BaSr4Mg [Amm2] / r2SCAN / energy of formation 0.06 eV/atom
HfCuF₆ [R3̄, no. 148] / r2SCAN / volume 13.8 Å³/atom
Rb₃ReO₄ [Imm2, no. 44], [001] axis strained uniaxially by +1.2% / AM05 / uniaxial stress, positive in tension 0.266 GPa
Cu2GaAlS4 [I-4], +1.5% uniaxial strain along [110] / r2SCAN / computed smallest direct gap 1.685 eV
MnSe [P63/mmc], spins parallel / r2SCAN (remark: doubtful: it relaxed to a cell whose proportions differ from the given one's by over 8%) / largest spin moment on one atom 4.517 μB
ordered SrSe₀.₈Te₀.₂ [I4/m, no. 87] / PET-OMat-S (machine-learned potential) (remark: without LO-TO splitting) / top optical phonon 159 cm-1
Cr₂MoVN₄ [P6̄m2, no. 187], P6̄m2 ordered phase, 18% dissimilar pairs / PBEsol+DMFT / largest lasting moment of a d shell in the paramagnet 0.624 μB / largest instantaneous moment of a d shell 1.980 μB / mass enhancement of the quasiparticles 1.660
UPt₄B [P6/mmm, no. 191], ε_biax = +0.5% in the (112̄0) plane / HSE06 / mean in-plane stress, positive in tension 1.621 GPa
HfZrCo₂Pd₂Zn₂ [P4̄m2, no. 115] / PBEsol / density of states within about 0.2 eV of the Fermi level 0.634 states/eV per atom
PdNi₆Ag₂In₃ [P3m1, no. 156], using the PdNi₆Cu₂In₃ cell parameters / MS1 / density of states within about 0.4 eV of the Fermi level 0.699 states/eV per atom
TiPd [P4/mmm, no. 123] / PBEsol / computed band gap 0.00 eV
C₂H₁₈CdN₂O₁₂S₂ [P1̄, no. 2] / rVV10 (remark: doubtful) / hole mass (harmonic mean over directions) 3.951 m_e
Sc4Mn2Fe2Si3Ge [Pm], -1.5% biaxial strain in the (010) plane / HSE06 / computed band gap 0.00 eV
Ni₃Zn₃Ga₂ [Pmmm, no. 47] / SOGGA11 / density of states within about 0.2 eV of the Fermi level 0.516 states/eV per atom
Ba₃Sn₂GeF₁₈ [R32, no. 155] / HSE06 / onset of strong absorption (10 per μm) 8.680 eV / reflectance at 589 nm 2.876 % / refractive index at 589 nm 1.409 / extinction coefficient at 589 nm 0.000 / refractive index at 193 nm 1.490 / extinction coefficient at 193 nm 0.000
Hf2GaC [R3m], at 2 GPa / r2SCAN+SOC / computed band gap 0.00 eV
calomel (HgCl) / r2SCAN+D3(BJ) / volume 27.2 Å³/atom; vs measured: volume 27.35 Å³/atom (diffraction)
InGa₆N₄As₃ [R3m, no. 160], ε_biax = +1% in the (0001) plane / MACE-MPA-0 (machine-learned potential) / energy relative to the unstrained cell 1.451 meV/atom / mean in-plane stress, positive in tension 1.364 GPa
Rb2ZnSnTe4 [I-42m], -1.5% uniaxial strain along [001], other dimensions held / SevenNet-l3i5 (machine-learned potential) / energy relative to the unstrained cell 1.056 meV/atom / uniaxial stress, positive in tension -0.609 GPa
Pd₂Pb₃ [P6₃/mmc, no. 194] / WC / density of states within about 0.2 eV of the Fermi level 0.388 states/eV per atom
hcp Al, [0001] axis strained uniaxially by -1.6% / OFR2 / computed band gap 0.00 eV; vs measured: unstrained Al (Fm-3m): band gap 0 eV (a metal, no gap)
Sc₃Ni₂Al [P4/mmm, no. 123] / PET-OMat-S (machine-learned potential) (remark: without LO-TO splitting) / top optical phonon 286 cm-1
CoPtV2Si4 [Pm] / LDA / volume 12.8 Å³/atom
chalcopyrite MgSiP₂ [I4̄2d, no. 122], uniaxial [110] strain of -4.5%, laterally clamped / LAK / computed smallest direct gap 1.954 eV; vs measured: unstrained MgSiP2 (chalcopyrite, I-42d): band gap 2.03 eV (298 K, pseudodirect, E perpendicular to c, photoconductivity)
Mg₂LaAs₂ [P3̄m1, no. 164], +4.5% biaxial strain parallel to (0001), zero out-of-plane strain / LDA (VWN) / density of states within about 0.2 eV of the Fermi level 0.495 states/eV per atom
CdI2-type SiS₂ [P3̄m1, no. 164] / HSE06+D3(BJ) / computed smallest direct gap 2.881 eV
Sb₂O₂Se [Immm, no. 71], under an applied pressure of 1.5 GPa / optB88-vdW / density of states within about 0.2 eV of the Fermi level 0.070 states/eV per atom
Fe₅GaPb₂ [I4/mmm, no. 139] / PET-OMat-S (machine-learned potential) / bulk modulus 79 GPa
HfZr₂NbO₈ [I4/mmm, no. 139] / r2SCAN / lattice constant a 5.051 Å / lattice constant c 10.10 Å / density 7.502 g/cm³ / mean distance to the nearest neighbour 2.178 Å
FeIr₆Cu [P4/mmm, no. 123] / BLYP / density of states within about 0.2 eV of the Fermi level 1.300 states/eV per atom / spin polarisation near the Fermi level 12.57 % / largest spin moment on one atom 2.856 μB
Ti₃FeO₆ [Cmc2₁, no. 36] / LAK (remark: doubtful) / net moment 0.20 μB/atom
AgPb₂As₃ [Cc, no. 9] / r2SCAN / mean distance from the Pb site to its 4 nearest neighbours 2.754 Å